Calculated properties

With rev-vdW-DF2, we obtain for trigonal PbReS₂Se₂ [#156] an electronic density of states near the Fermi level (within about 0.2 eV) of 0.791 states/eV per atom.

Calculations on trigonal CdPbSeTe [#156] with PBE yield a softest optical mode frequency at q = 0 (negative if unstable) of 18.59 cm⁻¹.

With GW (G0W0@PBE), we obtain for BiTeF [P63mc] a theoretical direct gap E_g,dir of 1.798 eV.

Experimentally, SrH2 (Pnma) has a volume of 14.93 Å³/atom (293 K, diffraction). With PBEsol, we obtain for cotunnite-type strontium hydride a cell volume per atom of 14.3 Å3/atom.

When NdAlGe (I41md) is measured, a = 4.231, c = 14.636 Å (tetragonal LaPtSi type, 173 K, single crystal x-ray diffraction). With LDA, we obtain for tetragonal NdAlGe [#109] a unit-cell edge length a of 4.164 Å, a cell length c of 14.62 Å, a mass per unit volume of 6.392 g cm⁻³, a mean nearest-neighbour distance of 2.671 Å, a shortest Nd nearest-neighbour distance of 3.180 Å and a longest Nd–neighbour distance in the first coordination sphere of 3.218 Å.

With r2SCAN, we obtain for rhombohedral InGaO₃ [#148] (-0.5% biaxial strain in the (0001) plane) a CBM effective mass of 0.21 m_e.

Calculations on rhombohedral VMo₂TaC₄ [#160] (-1.5% biaxial strain in the (10-10) plane) with PBE yield a cell volume per atom of 10.1 Å3/atom.

Experimentally, ZrO2 (P21/c) has a density of 5.85 g/cm³ (baddeleyite) and a = 5.145, b = 5.208 Å (monoclinic (baddeleyite), on the paper's own axes). Calculations on monoclinic zirconia with PBEsol yield a mass per unit volume of 5.866 g cm⁻³, a mean nearest-neighbour distance of 2.082 Å, a unit-cell edge length a of 5.128 Å, a lattice parameter b of 5.212 Å, a cell length c of 5.295 Å and a conventional-cell β of 99.61 °.

Calculations on KLaRu2O6 [P4/mmm] with SevenNet-l3i5 (machine-learned potential) yield a cell volume per atom of 12.7 Å3/atom.

With PET-OMat-S (machine-learned potential), we obtain for tetragonal HfZr₃O₈ [#115] (-0.75% biaxial strain in the (001) plane) a strain energy E_s of 2.213 meV per atom and an average in-plane stress (σ_xx + σ_yy)/2 (tensile > 0) of -4.156 GPa.

With PBE, we obtain for Mn2NiHgAl4 [Pmmm] (on the lattice of Mn2NiZnAl4) an electronic density of states near the Fermi level (within about 0.2 eV) of 0.509 states/eV per atom, a degree of spin polarisation around E_F of -26.26 % and a largest local magnetic moment (spin contribution) of 2.240 μ_B.

With MACE-MPA-0 (machine-learned potential), we obtain for trigonal Pb₂CGe [#156] a shear modulus (VRH average) of 16.51 GPa, an isotropic Young's modulus in the Voigt–Reuss–Hill (VRH) scheme of 44.50 GPa, a C11 of 70.81 GPa, a C12 of 36.37 GPa, a C13 of 38.88 GPa and a C33 of 67.20 GPa.

With HSE03, we obtain for a nanosheet of HfPtS₄ a conduction band minimum below the vacuum level of 4.92 eV.

With PBEsol, we obtain for RhPtO4 [Cmmm] (-1.5% uniaxial strain along [010]) a strain energy E_s of 3.277 meV per atom and a uniaxial tensile stress (negative in compression) of -6.259 GPa.

Calculations on rhombohedral NaYAsBr [#160] with revPBE yield a theoretical band gap E_g of 2.05 eV.

Experimentally, SnS (Pnma) has a formation enthalpy of -100 kJ/mol (298 K). With r²SCAN+rVV10, we obtain for rock-salt tin monosulfide [#225] a heat of formation of -0.48 eV atom⁻¹.

With LDA, we obtain for orthorhombic CSiO₄ [#44] (at 7.5 GPa) a CBM effective mass of 1.06 m_e.

With r2SCAN, we obtain for D03-ordered triiron aluminide a cell volume per atom of 12.1 Å3/atom.

Calculations on monoclinic VBrCl [#8] (+1% uniaxial strain along [100]) with optB88-vdW (remark: doubtful: the k-points may have missed a band edge, or a crossing of bands) yield a theoretical band gap E_g of 1.28 eV.

As measured, Si0.5Ge0.5 (diamond-type random alloy, Fd-3m) has a highest zone-centre phonon of 490 cm⁻¹ (film, 300 K, Raman scattering). Calculations on wurtzite SiGe [P63mc] (+1.2% biaxial strain in the (0001) plane) with vdW-DF-cx (remark: without LO-TO splitting) yield a highest-frequency Γ mode without LO–TO splitting of 398 cm⁻¹.

With r2SCAN, we obtain for trigonal WMo₂N₃ [#164] (-1% uniaxial strain along [0001]) a unit-cell edge length a of 2.857 Å, a cell length c of 16.98 Å, a mass per unit volume of 11.56 g cm⁻³, a mean nearest-neighbour distance of 2.167 Å, a shortest W nearest-neighbour distance of 2.165 Å and a longest W–neighbour distance in the first coordination sphere of 2.169 Å.

With PET-OMAD-S (machine-learned potential), we obtain for rhombohedral In₂PSb [#160] (+0.8% biaxial strain in the (11-20) plane) a strain energy E_s of 1.159 meV per atom and an average in-plane stress (σ_xx + σ_yy)/2 (tensile > 0) of 0.749 GPa.

With LDA, we obtain for ScCu2 [I4/mmm] a heat of formation of -0.24 eV atom⁻¹.

Calculations on MnSO4 [Cmcm] (spins alternating (001) planes) with PBEsol yield a net spin moment of 0.00 μB/atom.

Calculations on HfZrO4 [P-4m2] (+2% uniaxial strain along [110]) with LDA yield a theoretical band gap E_g of 3.95 eV.

With PBEsol, we obtain for a nanosheet of In₂GaSe₃ a unit-cell edge length a of 3.909 Å, a lattice parameter b of 20.36 Å, a mean nearest-neighbour distance of 2.551 Å, a thickness d from the bottommost to the topmost atom of 5.519 Å, a shortest Ga nearest-neighbour distance of 2.457 Å and a longest Ga–neighbour distance in the first coordination sphere of 2.492 Å.

Calculations on tetragonal GeSnO₂ [#129] with rev-vdW-DF2 yield a unit-cell edge length a of 3.730 Å, a cell length c of 9.278 Å, a mass per unit volume of 5.747 g cm⁻³, a mean nearest-neighbour distance of 2.143 Å, a shortest O nearest-neighbour distance of 2.118 Å and a longest O–neighbour distance in the first coordination sphere of 2.218 Å.

With PBE, we obtain for tetragonal Co₂Ni₃Si₁₀ [#139] (-0.75% biaxial strain in the (001) plane) a cell volume per atom of 12.9 Å3/atom.

Calculations on trigonal AlBN₂ [#156] (-1% biaxial strain in the (0001) plane) with PET-OMAD-S (machine-learned potential) yield a cell volume per atom of 8.0 Å3/atom.

Calculations on trigonal Mg₂ZnO₃ [#156] (P3m1 order with 17% unlike pairs) with LDA yield a relative energy taking the P3m1 atomic ordering with 33% unlike-species pairs as zero of 2.730 meV per atom.

With HSE06, we obtain for rhombohedral NaY₂FeO₆ [#148] (-1.5% uniaxial strain along [0001]) a net spin moment of 0.30 μB/atom.

With PBE, we obtain for BaSrZr2O6 [R3m] a heat of formation of -3.27 eV atom⁻¹.